Computed values

| Crystal | Symmetry | observed | Functional | Result |
|---|---|---|---|---|
| CuOSY | P4/nmm | - | CAM-B3LYP | computed lowest direct band-gap energy E_dir 5.951 eV |
| eta-AuSn4 | Ccce | AuSn4 (Aea2): volume 24.84 Å³/atom (diffraction) | HSE12s | volume per atom 25.4 Å³/atom |